DFT results

Compound; Space group; Case; Functional; Remark; Calculated band gap [eV]; measured
Ge4Si5C3; Pm; at 8 GPa; LAK; -; 0.00; -
Zr4AsSe5; C2/m; -; HSE12; -; 0.00; -
RbKAgAs; P21/m; -; DFT-r2SCAN; -; 1.48; -
chalcopyrite cadmium tin phosphide; -; [110]–[001] shear strain: +3.6%; B3LYP; -; 1.32; unstrained CdSnP2 (chalcopyrite, I-42d): band gap 1.17 eV (298 K, direct)
NbNO2F6; C2/m; -; DD-RSH-CAM; -; 10.17; -
tetragonal Pt₅Cr; P4/mmm; (001) in-plane biaxial strain of -1%; DFT (LDA); -; 0.00; -
orthorhombic TiCu₂Se₂Te; Imm2; (001) in-plane biaxial strain of -3%; r2SCANh; -; 1.01; -
V2Re2C3; C2/m; -; MS2; -; 0.00; -
rhombohedral Ga₆InAs₆Sb; R3m; at 4 GPa; DFT-HSE06; -; 0.66; -
monoclinic ZnBr₃; C2; in the CdBr₃ lattice; DFT (LDA); -; 2.24; -
A-type lanthanum oxide; -; [0001]–[11̄00] shear strain: +1.2%; DFT-PBEsol; -; 3.77; unstrained La2O3 (P-3m1): band gap 5.5 eV (optical edge)
rhombohedral ordered Sc₂Cd₀.₅Zn₀.₅Cu; R3̄m; under biaxial strain of +1.5% in the (0001) plane, other dimensions fixed; DFT-HSE06; -; 0.00; -
4H hexagonal silver; -; uniaxially strained by -1% along [112̄0]; OFR2; -; 0.00; unstrained Ag (Fm-3m): band gap 0 eV (a metal, no gap)
orthorhombic IrCo₅Mo₂; Amm2; -; MS-PBEl; -; 0.00; -
orthorhombic Sn₄Pd; Ccce; uniaxially strained by +3% along [100]; DFT-PBEsol; -; 0.00; -
rock-salt indium nitride; -; -; WC; -; 0.00; InN (phase not stated): band gap 0.7 eV (approximate, revised value)
orthorhombic SnPbSe₂; Amm2; -; optB86b-vdW; -; 0.41; -
Y4CoCuS2; Amm2; +3% biaxial strain in the (001) plane; DFT-r2SCAN; -; 0.00; -
monoclinic Bi₃AuO₆; P2/m; -; DFT-r2SCAN; -; 1.39; -
orthorhombic Sn₃BaS₄; Cmmm; -; DFT-HSE06; -; 0.37; -
monoclinic AuSi₄As₂; C2/m; -; HSE03+SOC; -; 0.00; -
trigonal Pt₃SSe₂Te₃; P3m1; -; DFT (LDA); -; 0.00; -
trigonal Lu₂AsTe; P3m1; -; r2SCAN+SOC; -; 0.00; -
orthorhombic ordered TiBr₂.₅I₀.₅; Amm2; -; DFT (LDA); doubtful: the gap is so narrow that the bands may be crossed or inverted; 0.07; -